Crystal; Space group; Case; Theory; Result; experiment
orthorhombic Zn6B2C3O3; Pmm2; -; DFT-PBE; "crystallographic density Dx 4.984 g/cm^3; average nearest-neighbor distance 1.763 Å; unit-cell parameter a 3.034 Å; b-axis lattice constant 6.535 Å; cell length c 8.368 Å; mean first-shell distance ⟨R⟩ for the Zn site 2.222 Å"; -
RuNi; Pm-3m; -; DFT-PBE; "crystallographic density Dx 10.69 g/cm^3; average nearest-neighbor distance 2.526 Å; unit-cell parameter a 2.917 Å; mean distance between the nickel site and the 8 closest atoms 2.526 Å"; -
monoclinic W2NbCN2; Cm; ordered Cm structure with 56% unlike-atom pairs; DFT-r2SCAN; "crystallographic density Dx 12.36 g/cm^3; average nearest-neighbor distance 2.044 Å; unit-cell parameter a 10.35 Å; b-axis lattice constant 5.747 Å; cell length c 5.188 Å; conventional-cell β 119.3 degrees"; -
MgB2SnO6; R-3; -; DFT-PBEsol; "crystallographic density Dx 4.499 g/cm^3; average nearest-neighbor distance 1.524 Å; unit-cell parameter a 4.729 Å; cell length c 14.90 Å; mean distance between the tin site and the 6 closest atoms 2.077 Å"; a = 4.707, c = 14.93 Å (diffraction)
cubic PbZr3O4F6; Fm-3m; (001) biaxial strain, ε = +1.5%; DFT-PBEsol; "crystallographic density Dx 6.660 g/cm^3; average nearest-neighbor distance 2.183 Å; shortest Pb–neighbor distance in the first coordination shell 2.548 Å; longest Pb–X distance (X = first-shell neighbor) 2.548 Å; lattice strain perpendicular to the (001) planes -1.547 %"; -
HfPbO4; P-4m2; -; DFT-PBE; "crystallographic density Dx 9.982 g/cm^3; average nearest-neighbor distance 2.104 Å; unit-cell parameter a 3.668 Å; cell length c 5.559 Å; mean distance between the lead site and the 4 closest atoms 2.147 Å"; -
CuAu-ordered GaP0.5As0.5; -; -; DFT-PBEsol; "crystallographic density Dx 4.775 g/cm^3; average nearest-neighbor distance 2.388 Å; unit-cell parameter a 3.923 Å; cell length c 5.545 Å; mean distance between the gallium site and the 4 closest atoms 2.402 Å"; -
CuBi; R-3m; -; DFT-r2SCAN; "crystallographic density Dx 10.47 g/cm^3; average nearest-neighbor distance 2.785 Å; unit-cell parameter a 3.940 Å; cell length c 9.645 Å; mean distance between the bismuth site and the 12 closest atoms 3.362 Å"; -
monoclinic Y2HfZrO7; Cm; -; DFT-PBEsol; "crystallographic density Dx 5.290 g/cm^3; average nearest-neighbor distance 2.013 Å; unit-cell parameter a 6.874 Å; b-axis lattice constant 9.383 Å; cell length c 5.525 Å; conventional-cell β 99.70 degrees"; -
rhombohedral ScGa5Al2O12; R3; -; DFT-PBEsol; "crystallographic density Dx 5.488 g/cm^3; average nearest-neighbor distance 1.917 Å; unit-cell parameter a 4.986 Å; cell length c 26.96 Å; mean distance between the scandium site and the 6 closest atoms 2.092 Å"; -
hexagonal gallium mononitride (GaN); P6_3/mmc; NiAs-type input structure; DFT-PBE; "crystallographic density Dx 6.953 g/cm^3; average nearest-neighbor distance 2.155 Å; unit-cell parameter a 3.009 Å; cell length c 5.101 Å; minimum distance from Ga to any other atom 2.155 Å"; GaN (wurtzite, P63mc): density 6.1 g/cm³ (300 K)
monoclinic Pb4GeCSn2; Pm; -; DFT-PBEsol; "crystallographic density Dx 8.995 g/cm^3; average nearest-neighbor distance 2.629 Å; unit-cell parameter a 8.096 Å; b-axis lattice constant 3.430 Å; cell length c 8.207 Å; conventional-cell β 111.2 degrees"; -
fcc cobalt metal; -; -; DFT-PBEsol; "crystallographic density Dx 9.416 g/cm^3; average nearest-neighbor distance 2.450 Å; unit-cell parameter a 3.464 Å; mean distance between the cobalt site and the 12 closest atoms 2.450 Å"; density 8.8 g/cm³ (fcc, 298 K), a = 3.544 Å (diffraction)
rhombohedral Sr3CdPtO6; R-3c; -; DFT-PBE; "crystallographic density Dx 6.837 g/cm^3; average nearest-neighbor distance 2.228 Å; unit-cell parameter a 9.729 Å; cell length c 11.85 Å; mean distance between the cadmium site and the 6 closest atoms 2.376 Å"; a = 9.641, c = 11.594 Å (293 K, diffraction)
tetragonal magnesium indate (MgIn2O4); I4/mmm; -; DFT-r2SCAN; "crystallographic density Dx 6.577 g/cm^3; average nearest-neighbor distance 1.956 Å; unit-cell parameter a 3.782 Å; cell length c 11.22 Å; mean first-shell distance ⟨R⟩ for the In site 2.004 Å"; -
Rb2Bi3; Fmmm; -; DFT-PBE; "crystallographic density Dx 5.936 g/cm^3; average nearest-neighbor distance 3.389 Å; unit-cell parameter a 9.101 Å; b-axis lattice constant 11.88 Å; cell length c 16.52 Å; mean distance between the bismuth site and the 2 closest atoms 3.034 Å"; -